First-principles data

| compound | space group | case | theory | remark | result | expt. |
|---|---|---|---|---|---|---|
| FeB-type HfSi | Pnma | - | DFT-PBEsol | - | a 6.838 Å; lattice parameter b 3.766 Å; unit-cell parameter c 5.212 Å; crystal density 10.22 g/cm^3; average nearest-neighbor distance 2.573 Å; smallest first-neighbour distance of silicon 2.455 Å | a = 6.889, b = 3.772, c = 5.223 Å (diffraction, on the paper's own axes), density = 10.27 g/cm³ (FeB type) |
| SiC | R-3m | - | MEAM (force field) | - | compression modulus 144 GPa | SiC (β, F-43m): bulk modulus = 220 GPa |
| Mn4CrGaO7 | P63/mmc | - | PBE+U | - | enthalpy of formation -2.0 eV atom⁻¹ | - |
| t-HfO2 | - | - | GW (G0W0 from PBE) | - | computed E_g (direct) 6.210 eV | HfO2 (monoclinic, P21/c): smallest direct gap = 5.61 eV (powder, 300 K, diffuse reflectance) |
| Fe3Ni3C2 | C2 | - | PET-OMat-S (machine-learned potential) | - | wavenumber of the lowest-lying optical phonon at the Brillouin zone centre (negative if imaginary) 134.3 1/cm | - |
| Sr4IBr7 | Cm | - | PET-OMAD-S (machine-learned potential) | - | wavenumber of the lowest-lying optical phonon at the Brillouin zone centre (negative if imaginary) 11.81 1/cm | - |
| TaMoSe2Te2 | P-6m2 | (0001) in-plane biaxial strain of +1.2% | rev-vdW-DF2 | - | mean density of states in a window of roughly ±0.2 eV centred on E_F 0.711 states/eV per atom; strain energy 1.371 meV atom⁻¹; mean in-plane normal stress in the tension-positive convention 1.343 GPa | - |
| HfZn | Pm-3m | - | DFT-PBEsol | - | polycrystalline longitudinal sound velocity 4.105 km s⁻¹; polycrystalline shear wave velocity 2.107 km s⁻¹; Debye temperature derived from elastic moduli 271.9 K | - |
| K3TaNb2O9 | P4mm | - | DFT (LDA) | doubtful: it includes the strain energy of another functional's geometry | enthalpy of formation -3.0 eV atom⁻¹ | - |
| TiGeO4 | Pmn21 | at the lattice parameters of SnGeO4 | DFT-PBE | - | wavenumber of the lowest-lying optical phonon at the Brillouin zone centre (negative if imaginary) -90.17 1/cm; orientationally averaged electronic relative permittivity ε_r,∞ 6.214; orientationally averaged refractive index in the long-wavelength limit 2.493 | - |
| HfTaNb2N4 | P3m1 | P3m1 order with 10% unlike pairs | DFT-PBEsol | doubtful: the average over energy may be far from the value at the Fermi level itself, and can even change the other way | mean density of states in a window of roughly ±0.4 eV centred on E_F 0.262 states/eV per atom | - |
| MgSn3O4 | P4mm | - | rVV10 | - | enthalpy of formation -1.7 eV atom⁻¹ | - |
| ordered AlP0.2As0.8 | R3m | +1% biaxial strain in (0001), no Poisson relaxation | DFT-PBEsol | - | hole effective mass (harmonic mean over directions) 0.251 m0; strain energy 2.444 meV atom⁻¹; mean in-plane normal stress in the tension-positive convention 1.773 GPa | - |
| zinc-blende ZnS | F-43m | +2% biaxial strain in (111), no Poisson relaxation | GW (G0W0 from LDA) | - | computed electronic band gap 2.9 eV | unstrained ZnS (β, F-43m): band gap = 3.6 eV (0 K) |
| zinc-blende InP | - | (001) in-plane biaxial strain of -1% | DFT-PBE | - | crystal density 4.622 g/cm^3; average nearest-neighbor distance 2.572 Å; smallest first-neighbour distance of indium 2.572 Å; d_max from In to its first coordination shell 2.572 Å; (001) out-of-plane strain 1.044 % | unstrained InP (zincblende, F-43m): density = 4.8 g/cm³ |
| As2O3 | P42/mcm | - | rSCAN | doubtful | mean density of states in a window of roughly ±0.2 eV centred on E_F 0.089 states/eV per atom | - |
| Nd5Pr3Ni2Cd2 | F-43m | - | DFT-PBE | - | enthalpy of formation -0.2 eV atom⁻¹ | - |
| Pb2HfSnO6 | P4/mmm | - | DFT-PBEsol | doubtful | hole effective mass (harmonic mean over directions) 1.636 m0 | - |
| Re2MoS5Se | - | atomically thin sheet | HSE06@PBE | doubtful | VBM depth below vacuum 5.1 eV | - |
| Pt3NiSi4 | Pm | - | PET-OMAD-S (machine-learned potential) | - | cell volume per atom 14 A^3/atom | - |
| YAlBN3 | P3m1 | - | PET-OMAD-S (machine-learned potential) | - | enthalpy of formation -0.8 eV atom⁻¹ | - |
| Mg6S3Te2Se | P31m | - | HSE06@PBE | - | computed electronic band gap 2.7 eV | - |
| HfN | Fm-3m | on the lattice of TiN | DFT-PBEsol | - | compression modulus 636 GPa | unstrained HfN (rock salt, Fm-3m): bulk modulus = 306 GPa (from single-crystal elastic constants) |
| TeO3 | R-3c | - | DFT (r2SCAN) | without LO-TO splitting | highest optical phonon frequency at Γ 847 1/cm | - |
| In2AlGaO6 | Cm | -0.75% biaxial strain in the (001) plane | PBE0@PBE | - | computed electronic band gap 4.6 eV | - |
| ordered Mg0.375Zn0.625O | Pm | Pm chemical order, 54% hetero-pairs | SevenNet-l3i5 (machine-learned potential) | - | cell volume per atom 12 A^3/atom | - |
| hexagonal Li3P | P63/mmc | (11-20) in-plane biaxial strain of +0.5% | DFT-PBEsol | - | computed electronic band gap 0.6 eV | - |
| fluorite-type NiSi2 | - | - | SevenNet-0 (machine-learned potential) | without LO-TO splitting | highest optical phonon frequency at Γ 308 1/cm | - |
| La3FeAl2O9 | P4/mmm | +2.4% biaxial strain in the (001) plane, other dimensions held | DFT-PBEsol | - | average nearest-neighbor distance 2.069 Å; smallest first-neighbour distance of aluminum 1.877 Å; d_max from Al to its first coordination shell 1.932 Å | - |
| Al2CoNi | P4/mmm | - | DFT (LDA) | - | computed electronic band gap 0.0 eV | - |
| Zn4SeS3 | P-43m | at 10 GPa | DFT-PBEsol | - | wavenumber of the lowest-lying optical phonon at the Brillouin zone centre (negative if imaginary) 60.59 1/cm; orientationally averaged electronic relative permittivity ε_r,∞ 6.346; orientationally averaged refractive index in the long-wavelength limit 2.519; double refraction (n_e − n_o) 0.000 | - |
| PtPdNi2Si4 | Pm | (010) in-plane biaxial strain of -3.6% | RPBE | - | mean density of states in a window of roughly ±0.2 eV centred on E_F 0.326 states/eV per atom; strain energy 16.47 meV atom⁻¹; mean in-plane normal stress in the tension-positive convention -5.375 GPa | - |